formula & symmetry & case & lab value & functional & remark & result \\
\hline
orthorhombic Au3 In5 Sn1 & No. 44 & - & - & HSE06 & - & calculated E_g 0.00 eV \\
Cu2GeSe3 & Cmc21 & - & Cu2GeSe3 (Cc): formation enthalpy -173.9 kJ/mol, or -0.3004 eV/atom (powder, 298 K, EMF with a solid Cu+ electrolyte) & OFR2 & doubtful: it includes the strain energy of another functional's geometry & E_f -0.23 eV atom⁻¹ \\
VTeI & P21/m & sheet, 1 layer & - & HSE06+D3 & - & maximum spin magnetic moment on a single atom 2.237 μB \\
monoclinic Au1 K2 Na3 O4 & No. 12 & neutral native K interstitial (K_i), 30-atom cell & - & DD-r²SCANH & - & calculated energy separation between the highest filled and lowest empty states 2.790 eV; total spin magnetic moment of the cell 1 μB; maximum spin magnetic moment on a single atom 0.425 μB \\
BaAu2GaGe & Cmme & In substituting for Ga, 1 in 6 & - & WC & - & N(E) within ~0.4 eV of E_F 0.490 states/eV per atom \\
monoclinic Nb5 Ta6(1 0 0) slab & No. 12 & 11.7 Å film & - & HISS & - & calculated E_g 0.00 eV \\
V3Ru4Ni & I4/mmm & (100) surface, 6.3 Å film & - & PBEsol & - & N(E) within ~0.2 eV of E_F 1.186 states/eV per atom \\
ZrPtIn5 & P4/mmm & - & - & HSE06 & - & N(E) within ~0.4 eV of E_F 0.371 states/eV per atom \\
hexagonal Gd1 Pd1 Sb1(10-10) slab & No. 186 & 7.9 Å film & - & HSE06 & - & IP 4.49 eV \\
tetragonal Pd1 Pt6 Sn1 & No. 123 & - & - & MS-B86bl & - & N(E) within ~0.4 eV of E_F 0.989 states/eV per atom \\
tetragonal Au2 Mg3 Sc2 Zn1 & No. 115 & Ga incorporated on the Zn sublattice (Ga_Zn), 1 in 4 & - & r²SCAN+rVV10 & - & N(E) within ~0.4 eV of E_F 0.428 states/eV per atom \\
monoclinic Ge1 Na2 S3 & No. 14 & - & - & r²SCAN+D3(BJ) & - & E_f -1.08 eV atom⁻¹ \\
tetragonal As1 Ge2 La4 & No. 122 & Sb incorporated on the As sublattice (Sb_As), 1 in 4 & - & HSE06 & - & ΔE_sub 0.52 eV \\
trigonal S1 Sb2 Sc3 & No. 164 & neutral S vacancy defect (v_S), 24-atom cell & - & HSE06 & - & N(E) within ~0.4 eV of E_F 0.318 states/eV per atom \\
monoclinic SnPO3F (tin(II) monofluorophosphate) & No. 14 & freestanding sheet, 1 layer & - & r²SCAN+rVV10 & - & IP 6.93 eV \\
orthorhombic As2 Ge1 Ni5(0 0 1) slab & No. 71 & 5.6 Å film & - & PBEsol+DMFT & - & calculated E_g 0.00 eV \\